Simulation summary

Within r²SCAN, NdCu3Ru4O12 (space group Im-3) is found to have an average volume per atom of 10.4 Å³/atom. When it is measured, the volume is 10.36 Å³/atom (diffraction).
Pt$_{2}$NiAl (space group #139) was studied in r²SCAN (remark: the magnetic order is undecided), where its net spin moment equals 0.24 μB per atom.
Rh2Ir2Pt4P3 (space group I41md) was studied in r²SCAN, where its crystal density equals 15.09 g/cm³, its ΔE vs. competing phases equals 6 meV atom⁻¹, its cohesive energy of the solid equals 5.78 eV atom⁻¹ and its total DOS at the Fermi energy equals 0.42 per eV per atom.
The (100) surface of CsInO$_{2}$ (space group #122) was studied in r²SCAN, where its surface energy γ equals 0.80 J/m^2.
LaPd$_{15}$Bi$_{4}$ (space group #123) was studied in r²SCAN, where its net spin moment equals 0.00 μB per atom.
Within r²SCAN, the (211) surface of cubic Laves phase TaBe$_{2}$ is found to have a work function Φ of 4.21 eV.
CaNiO$_{3}$ (space group #182) was studied in r²SCAN, where its calculated E$_{g}$^dir equals 1.99 eV.
Within r²SCAN, interstitial H in Pr2PdSn6 (space group Cmmm) (remark: in a cell of 18 atoms) is found to have a binding energy for single-H insertion of -0.30 eV and a volume change on inserting one H atom of 1.7 Å³.